First-principles data

Crystal & Space group & System & expt. & Method & Result \\
\hline
MgZnP2S6 & P-31c & - & - & HSE06+D3 & computed E$_{gap}$ 3.7 eV \\
Lu4SiAsSe2 & I-4m2 & spin-orbit: if heavy & - & Ziman's formula (on r²SCAN's electron-phonon coupling, with PBEsol's spin-orbit correction) & relative increase in electron-phonon resistivity with temperature at room temperature in r²SCAN (spin-orbit correction included, if any) 0.361 % per K \\
tungsten phosphide & I4$_{1}$md, tetragonal & - & WP (Pnma): volume = 14.39 Å³/atom (diffraction) & r²SCAN & cell volume per atom 14 Å³/atom \\
BaSrGaSbO$_{6}$ & F$\bar{4}$3m, cubic & - & - & HSE06 & cell volume per atom 13 Å³/atom \\
BaCu & P6$_{3}$/mmc, hexagonal & - & - & r²SCAN & modulus of rigidity 7 GPa; Young's modulus (Y) 19 GPa \\
Zr4MoGe3 & P-31m & spin-orbit: if heavy & - & r²SCAN & ρ$_{ph}$(300 K) along the best-conducting direction (r2SCAN, SOC-corrected where applicable) 70.59 μΩ-cm; maximum-to-minimum directional resistivity ratio from r2SCAN with any spin-orbit coupling correction 1.96; electrical resistivity due to phonon scattering at 77 K in the Ziman approximation, using r2SCAN with any correction for spin-orbit interaction 15.79 μΩ-cm; relative increase in electron-phonon resistivity with temperature at room temperature in r²SCAN (spin-orbit correction included, if any) 0.364 % per K; r2SCAN Drude scattering time τ of electrons at room temperature, including any SOC correction 10.5 fs; plasma energy ħω_p calculated with r2SCAN, including any SOC shift 2.11 eV \\
Ti$_{13}$Co$_{2}$ & P$\bar{1}$, triclinic & - & - & r²SCAN & magnetic moment per atom 0.0 Bohr magnetons per atom \\
Cd$_{5}$P$_{2}$I$_{4}$ & P31m, trigonal & bands: hse06, direction: fastest, kelvin: 300, field: 100, length: 50 & - & ensemble Monte Carlo (on r²SCAN's valleys corrected by HSE06) & average electron velocity over the first 50 nm at 100 kV/cm 2.17 10⁷ cm/s; electron drift mobility in the field direction from Monte Carlo simulation 320 cm²/Vs \\